First-principles data

| compound | symmetry | system | method | remark | average volume per atom [Å3/atom] | observed |
|---|---|---|---|---|---|---|
| Hf2ZrN | No. 71 | - | r2SCAN+SOC | - | 17.6 | - |
| Br | No. 69 | under an applied pressure of 2 GPa | rVV10 | - | 29.6 | Br (Cmce) at ambient pressure: volume 32.99 Å³/atom (170 K, diffraction) |
| Ta8Zr3Nb | No. 12 | - | PBEsol | - | 18.7 | - |
| Al5P2As3 | No. 119 | ε_biax = -2% in the (110) plane | PET-MAD-S 1.6 (machine-learned potential) | - | 21.5 | - |
| 4H-SnS2 | No. 186 | - | rVV10 | - | 23.7 | - |
| HfZr4 | No. 71 | - | r²SCAN | - | 22.9 | - |
| V2Ni2GeSi | No. 99 | - | r²SCAN | - | 12.5 | - |
| WNi3Mg2 | No. 123 | - | TPSS | - | 13.4 | - |
| MgZn4Se3Te2 | Cm | - | SevenNet-0 (machine-learned potential) | - | 26.6 | - |
| BNbO4 | No. 82 | - | PET-OMat-S (machine-learned potential) | - | 18.8 | BNbO4 (I41/amd): volume 8.81 Å³/atom (diffraction) |
| Na2MgSnSe4 | I-4 | at 2 GPa | AM05 | - | 26.5 | - |
| Pd4SiGe | Imma | - | MACE-MPA-0 (machine-learned potential) | - | 15.4 | - |
| Ca2SSe | P4/mmm | -0.75% biaxial strain in the (001) plane | PET-OMat-S+D3(BJ) (machine-learned potential) | - | 23.6 | - |
| Ru2Pt3 | No. 166 | ε_biax = +2.4% in the (0001) plane | r2SCAN+SOC | - | 15.0 | - |
| LaTaNi2Ge2 | No. 164 | - | HSE06 | - | 17.6 | - |
| NbTaC | P21/m | - | r2SCAN+SOC | - | 14.0 | - |
| Si5C | No. 156 | - | PET-OMAD-S (machine-learned potential) | - | 16.5 | - |
| antifluorite Na2S | No. 225 | - | LDA | - | 21.7 | volume 23.39 Å³/atom (diffraction) |
| Cu5In | No. 187 | - | optB86b-vdW | - | 13.8 | - |
| ZnSiSbAs | No. 24 | - | PBEsol | - | 24.1 | - |
| YInF4 | No. 15 | - | r2SCAN+rVV10 | - | 17.6 | - |
| CdHg4S2Se3 | Imm2 | - | PBEsol | - | 27.3 | - |
| Al5P3Sb2 | R3m | - | r²SCAN | - | 23.9 | - |
| ScZnAg2 | No. 99 | - | vdW-DF2 | - | 19.7 | - |
| Sc4Au3In | R-3m | -1% biaxial strain in the (10-10) plane | r2SCAN+SOC | - | 19.8 | - |
| GaSnSe3 | No. 162 | - | LDA | - | 24.9 | - |
| NbRhGe | No. 216 | +0.5% uniaxial strain parallel to [110] | LDA | - | 16.9 | - |
| Ba2SH2 | P-3m1 | - | r²SCAN | - | 25.9 | - |
| TaPTe | No. 12 | - | PBEsol | doubtful: it relaxed to a cell whose proportions differ from the given one's by over 8% | 19.1 | - |
| Cd2Zn3Te5 | No. 119 | - | MACE-MPA-0 (machine-learned potential) | - | 32.5 | - |
| B1 BaO | - | - | r²SCAN | - | 21.3 | - |
| CaMgBiI | R-3m | - | PET-MAD-S 1.6+D3(BJ) (machine-learned potential) | - | 33.9 | - |